Simulation summary

Compound  Symmetry  Case  Theory  Result  experiment
NaMn2O4  Imma  -  DFT-r2SCAN  calculated band gap 0.68 eV  -
ZrSnF6  R-3  -  DFT-r2SCAN  cell volume per atom 20.4 Å3/atom  ZrSnF6 (P2/c): volume 13.83 Å³/atom (295 K, diffraction)
FeBrCl2  C2/m  -  r²SCAN+rVV10  maximum atomic magnetic moment μ_max 3.93 μ_B; magnetization 0.00 T; energy of the lowest non-ferromagnetic order relative to the ferromagnetic state -10 meV per magnetic atom  -
Li2BaF4  P2  start: r²SCAN  G₀W₀@r²SCAN  lowest direct r2SCAN+G0W0 bandgap 11.10 eV; G₀W₀/r²SCAN gap difference Eg(direct) − Eg(fundamental) 0.00 eV  -
CuHgInI6  Cc  -  r²SCAN+rVV10  magnetization M 0.00 μB/atom  -
Sc2In  P63/mmc  -  DFT-r2SCAN  density ρ 4.92 g/cm^3; decomposition energy (negative if stable) -37 meV atom⁻¹; cohesive energy 3.96 eV atom⁻¹; total density of states (TDOS) at EF 0.88 per eV per atom  -
OsInGa2  Pmn21  -  DFT-HSE06  calculated band gap 1.04 eV  -
BaHgO2  R-3m  -  HSEsol  calculated Eg^dir 3.89 eV; density ρ 6.65 g/cm^3; decomposition energy (negative if stable) -182 meV atom⁻¹  -
cubic sodium tetraselenophosphate  I-43m  -  r²SCAN+rVV10  calculated band gap 1.43 eV  -
RbCaYF6  F-43m  -  DFT-r2SCAN  cell volume per atom 19.1 Å3/atom  -
cesium chromate  C2/m  compare: structure  PBEsol against the same structure  relative energy ΔE_PBEsol referenced to the lower-energy structure reported for the trial 21 meV atom⁻¹  -
MnHfTa2O6  Imm2  -  r²SCAN+U  heat of formation -2.94 eV atom⁻¹  -
P4Se3S  Cmc21  -  r²SCAN+D4  magnetization M 0.00 μB/atom  -
Ca2ScInSe4  Cmmm  -  r²SCAN+rVV10  density ρ 4.51 g/cm^3; decomposition energy (negative if stable) 49 meV atom⁻¹; cohesive energy 4.58 eV atom⁻¹  -
BaHfCl6  R-3  -  r²SCAN+rVV10  density ρ 3.74 g/cm^3; cohesive energy 4.57 eV atom⁻¹  -
LiTi2Cl6  R3  -  DFT-HSE06  HSE06 band gap 1.53 eV  -